Computed values

[GGA-PBE] CuPt-ordered In0.5Ga0.5As: volume = 27 Å³/atom
[PET-MAD-S 1.6 (machine-learned potential)] RbAgI2 (P-3m1), 2 GPa: volume = 34 Å³/atom
[EAM (force field)] TaW3 (Pm-3n): volume = 17 Å³/atom
[r²SCAN] PbCd2SeTe2 (Imm2), 2 GPa: volume = 35 Å³/atom
[GGA-PBEsol] ordered LiTa0.5Nb0.5O3 (Amm2): volume = 14 Å³/atom
[GGA-PBE] InBiO2 (P4mm): volume = 19 Å³/atom
[GGA-PBEsol] Hf2AgCd (P4mm), +1.5% equibiaxial strain in (001): volume = 20 Å³/atom
[r²SCAN+D3(BJ)] ordered SnS1.4Se0.6 (P3m1), P3m1 ordering, 30% unlike pairs: volume = 24 Å³/atom
[PET-MAD-S 1.6+D3(BJ) (machine-learned potential)] ordered Ge0.5Si0.5O2 (Cmmm): volume = 8 Å³/atom
[GGA-PBE] NbFeAl (Cm): volume = 14 Å³/atom
[GGA-PBEsol] ordered Zr2In0.5Al0.5N (P-6m2), -1% equibiaxial strain in (0001): volume = 16 Å³/atom
[GGA-PBE] Er2Fe14Ga3C2 (C2/m): volume = 13 Å³/atom
[WC] TiNiSi2 (P4/mmm): volume = 12 Å³/atom
[GGA-PBEsol] Fe2Si3 (P-4c2): volume = 12 Å³/atom
[GGA-PBEsol] double perovskite Sr2CuTeO6: volume = 13 Å³/atom [measured: volume = 12.49 Å³/atom (diffraction)]
[DFT-LDA] BaCaTi2O6 (P4/mmm), +1.2% biaxial strain in the (110) plane: volume = 12 Å³/atom
[PET-OMat-S+D3(BJ) (machine-learned potential)] cubic PbTiO3 (Pm-3m), 5 GPa: volume = 12 Å³/atom [measured: PbTiO3 (P4mm) at ambient pressure: volume = 12.66 Å³/atom (90 K, diffraction)]
[GGA-PBEsol] NbMoAl10 (R-3), under uniaxial strain of -3% in the [0001] direction: volume = 15 Å³/atom
[GFN1-xTB (tight binding)] InGaAlP3 (P3m1), +2.25% equibiaxial strain in (11-20): volume = 24 Å³/atom
[PET-OMAD-S (machine-learned potential)] NbSi (Cmmm): volume = 15 Å³/atom
[GGA-PBE] LaBiSc2O6 (P3m1), at 2.5 GPa: volume = 14 Å³/atom
[vdW-DF-cx] CoPtPdNi (Pmmm): volume = 13 Å³/atom
[GGA-PBEsol] SnPb2S3 (Immm), +1.5% equibiaxial strain in (001): volume = 25 Å³/atom
[GGA-PBEsol] Ca2HfNbO6 (P4/mmm): volume = 13 Å³/atom